DFT results

Compound, Space group, Case, Functional, Remark, Top optical phonon [cm⁻¹], expt.
TlAt, Fm-3m, -, DFT-r2SCAN, without LO-TO splitting, 42, -
C3GeSnZr3, Amm2, at the lattice parameters of GeTa3C3Sn, DFT-PBEsol, without LO-TO splitting, 671, -
AlInZr4, P-6m2, -, PET-OMat-S (machine-learned potential), without LO-TO splitting, 265, -
GeIn2MgO6, R-3, -, SevenNet-l3i5 (machine-learned potential), without LO-TO splitting, 653, -
SrLaFe, Cmcm, -, DFT-HSE06, doubtful: it relaxed to a cell whose proportions differ from the given one's by over 8%; without LO-TO splitting, 188, -
4H-SnS2, P63mc, -, rev-vdW-DF2, without LO-TO splitting, 344, "SnS2 (P-3m1): highest zone-centre phonon = 339 cm⁻¹ (single crystal, room-temperature far-infrared reflectivity)"
AlB2-type titanium diboride, -, -0.75% uniaxial deformation along [11-20], DFT-PBEsol, without LO-TO splitting, 924, -
RuTi3, Immm, -, DFT-r2SCAN, without LO-TO splitting, 283, -
Ba3SrAg4Se6, Cm, -1% biaxial strain in the (100) plane, DFT-HSE06, without LO-TO splitting, 175, -
La3OSn, Pm-3m, -, SevenNet-0 (machine-learned potential), without LO-TO splitting, 153, -
silicon carbide, Pnnm, -, PET-OMAD-S (machine-learned potential), without LO-TO splitting, 949, "SiC (3C (zinc blende), F-43m): highest zone-centre phonon = 797.5 cm⁻¹ (292 K, FTIR reflectance)"
AgCa2In, P4/mmm, -, DFT-HSE06, "doubtful: the k-mesh, or the interpolation on it, may be too coarse; without LO-TO splitting", 177, -